## KAg₃Se₂ [C2/m, monoclinic]
PET-OMAD-S (machine-learned potential) results
V/N: 23 Å3/atom
experimental value: volume = 23.98 Å³/atom (diffraction)

## Pb₂HfZrO₆ [I4mm, tetragonal]
PBEsol results
V/N: 14 Å3/atom